First-principles data

We ran SevenNet-0 (machine-learned potential) on Cu₂CdSiSe₂Te₂ [C2] and found that its atomic volume is 26 A^3/atom.

When AuZn₅ [P6̄2m] is calculated with HSE (remark: doubtful: it includes the strain energy of another functional's geometry), the total energy with respect to the Cmmm structure is -59.16 meV per atom.

When PdCoIn₄ [P4/mmm] is calculated with MS-PBEl, the density of states N(E) averaged over approximately EF ± 0.2 eV is 0.566 states/eV per atom.

When Rh₅Sn₃ [Cmmm] ((001) in-plane biaxial strain of -3.6%, no out-of-plane cell relaxation) is calculated with WC, the density of states N(E) averaged over approximately EF ± 0.2 eV is 0.565 states/eV per atom.

We ran OFR2 on Ba2CuCl6 [I4/mmm] and found that its atomic volume is 24 A^3/atom.

When Rh2O3(II)-type Fe₂O₃ (+1% [100] uniaxial strain) is calculated with rigid-ion Morse (force field), the atomic volume is 9 A^3/atom. Experimentally, unstrained Fe2O3 (R-3c) has a volume of 10.04 Å³/atom (diffraction).

When Hf₂Ga₂C [R3̄m] is calculated with PET-MAD-S 1.6 (machine-learned potential), the bulk modulus is 112 GPa.

We ran r²SCAN on V₅Se₂S₂ [C2/m] (+2.4% biaxial strain parallel to (001)) and found that its longest S–neighbour distance in the first coordination sphere is 2.512 angstrom and its out-of-plane strain normal to (001) is -1.530 %.